DFT results

We ran Stillinger-Weber (force field) on trigonal ordered Hg₀.₅Zn₀.₅S (P3m1) (+3% uniaxial strain along [11-20]) (remark: without LO-TO splitting) and found that its highest-frequency Γ mode without LO–TO splitting is 448 1/cm. When HfSiN2O (P21) is calculated with r2SCAN (remark: without LO-TO splitting), the highest-frequency Γ mode without LO–TO splitting is 972 1/cm. We ran WC on orthorhombic ordered Ga₀.₅In₀.₅P₀.₅Sb₀.₅ (Pmm2) (+2% biaxial strain in the (001) plane) (remark: without LO-TO splitting) and found that its highest-frequency Γ mode without LO–TO splitting is 295 1/cm. When B2 MgAg (Pm3̄m) (+0.75% biaxial strain in the (111) plane) is calculated with PBEsol (remark: without LO-TO splitting), the highest-frequency Γ mode without LO–TO splitting is 211 1/cm. When orthorhombic YGa₂N₃ (Immm) is calculated with PET-OMAD-S (machine-learned potential) (remark: without LO-TO splitting), the highest-frequency Γ mode without LO–TO splitting is 565 1/cm. When Cd3ZnSe2Te2 (P3m1) is calculated with PBEsol (remark: without LO-TO splitting), the highest-frequency Γ mode without LO–TO splitting is 219 1/cm. We ran PBEsol on α-W₂C (P3̄m1) (+0.8% biaxial strain in the (0001) plane) (remark: without LO-TO splitting) and found that its highest-frequency Γ mode without LO–TO splitting is 642 1/cm. We ran PBEsol on rhombohedral K₅CuSb₂ (R3̄m) (-2.4% biaxial strain in the (0001) plane) (remark: without LO-TO splitting) and found that its highest-frequency Γ mode without LO–TO splitting is 245 1/cm. We ran PET-OMat-S (machine-learned potential) on hexagonal V₂STe₂ (P6̄m2) (remark: without LO-TO splitting) and found that its highest-frequency Γ mode without LO–TO splitting is 434 1/cm. When cubic ordered BaZr₀.₅Ti₀.₅O₃ (Fm3̄m) (at 20 GPa) is calculated with PBE (remark: without LO-TO splitting), the highest-frequency Γ mode without LO–TO splitting is 873 1/cm. We ran Tersoff (force field) on GeSi3 (P2/m) (-1% uniaxial strain along [100]) (remark: without LO-TO splitting) and found that its highest-frequency Γ mode without LO–TO splitting is 534 1/cm. As measured, Si0.75Ge0.25 (diamond-type random alloy, Fd-3m) has a highest zone-centre phonon of 502 cm⁻¹ (film, 300 K, Raman scattering). We ran PET-OMAD-S (machine-learned potential) on orthorhombic ScNbGe₄ (F222) (remark: without LO-TO splitting) and found that its highest-frequency Γ mode without LO–TO splitting is 311 1/cm. We ran PET-OMat-S (machine-learned potential) on tetragonal HfNb₃S₈ (I4̄2m) (remark: without LO-TO splitting) and found that its highest-frequency Γ mode without LO–TO splitting is 383 1/cm. We ran SevenNet-0 (machine-learned potential) on cubic ordered Mg₀.₅Zn₀.₅Al₂O₄ (F4̄3m) (remark: without LO-TO splitting) and found that its highest-frequency Γ mode without LO–TO splitting is 729 1/cm. When orthorhombic ordered Sn₀.₁₂₅Si₀.₈₇₅ (Amm2) is calculated with LDA (remark: without LO-TO splitting), the highest-frequency Γ mode without LO–TO splitting is 498 1/cm. When cubic InP (F4̄3m) (+1% biaxial strain in the (001) plane) is calculated with LDA (remark: without LO-TO splitting), the highest-frequency Γ mode without LO–TO splitting is 304 1/cm. Measurements on unstrained InP (zinc blende (B3), F-43m) find a highest zone-centre phonon of 306.9 cm⁻¹ (confocal micro-Raman).